La3Nb8O24 [C2/m, No. 12] was studied in r2SCAN meta-GGA, where its volume per atom equals 14.0 A^3/atom. Within r2SCAN meta-GGA, Ni2TaAl [Fm-3m, No. 225] is found to have a volume per atom of 13.1 A^3/atom. InGeTe [R-3m, No. 166] was studied in r2SCAN+rVV10, where its volume per atom equals 31.1 A^3/atom. BaCr2As2 [I4/mmm, No. 139] was studied in DFT (PBEsol), where its volume per atom equals 20.2 A^3/atom. Li4Ti7O16 [Pnnm, No. 58] was studied in r2SCAN+U, where its volume per atom equals 10.7 A^3/atom. Co3Ga3Ge [R-3m, No. 166] was studied in r2SCAN meta-GGA, where its volume per atom equals 12.9 A^3/atom. Within r2SCAN+rVV10, Ca(OH)Cl [P63mc, No. 186] is found to have a volume per atom of 15.6 A^3/atom. Within r2SCAN meta-GGA, SrZn2 [Imma] is found to have a volume per atom of 23.3 A^3/atom. In the lab, SrZn2 (Imma) shows a volume of 24.28 Å³/atom (diffraction). Ba2Ru2O7 [Fd-3m, No. 227] was studied in r2SCAN meta-GGA, where its volume per atom equals 14.0 A^3/atom. ZrGeSb [P4/nmm] was studied in r2SCAN meta-GGA, where its volume per atom equals 21.2 A^3/atom. Within r2SCAN meta-GGA, Sr2GaSn3 [P63/mmc, No. 194] is found to have a volume per atom of 31.0 A^3/atom. Li2BiTe3 [P-1] was studied in r2SCAN meta-GGA, where its volume per atom equals 30.6 A^3/atom. Within r2SCAN meta-GGA, Ba5La3Se8 [R-3m, No. 166] is found to have a volume per atom of 32.9 A^3/atom. Within r2SCAN meta-GGA, orthorhombic RhGe is found to have a volume per atom of 15.1 A^3/atom. In experiments on RhGe (Pnma), the volume is 15.01 Å³/atom (diffraction). Ba2Au17 [R-3m, No. 166] was studied in r2SCAN meta-GGA, where its volume per atom equals 20.4 A^3/atom. Cu2ZnSiTe2Se2 [P1, No. 1] was studied in r2SCAN+rVV10, where its volume per atom equals 23.4 A^3/atom. Within r2SCAN+rVV10, InO(OH) [Pmn21] is found to have a volume per atom of 9.9 A^3/atom. In experiments on it, the volume is 9.80 Å³/atom (diffraction). Within r2SCAN meta-GGA, GeAs2Te4 [R-3m] is found to have a volume per atom of 28.9 A^3/atom. TiSn2O6 [Pbcn, No. 60] (spin polarization neglected) was studied in r2SCAN meta-GGA, where its volume per atom equals 11.3 A^3/atom. Sc5Hf3N8 [R-3m, No. 166] was studied in r2SCAN meta-GGA, where its volume per atom equals 11.4 A^3/atom. Within r2SCAN+rVV10, NaPtAlO4 [Imma, No. 74] is found to have a volume per atom of 11.0 A^3/atom. Ba3GaGe3 [Imm2, No. 44] was studied in r2SCAN meta-GGA, where its volume per atom equals 30.8 A^3/atom. ordered Na0.5Li0.5FeSn2O6 [C2, No. 5] was studied in r2SCAN+U, where its volume per atom equals 13.3 A^3/atom. Within HSE06 hybrid DFT, Cs2AgMnCl6 [I4/mmm, No. 139] is found to have a volume per atom of 29.3 A^3/atom.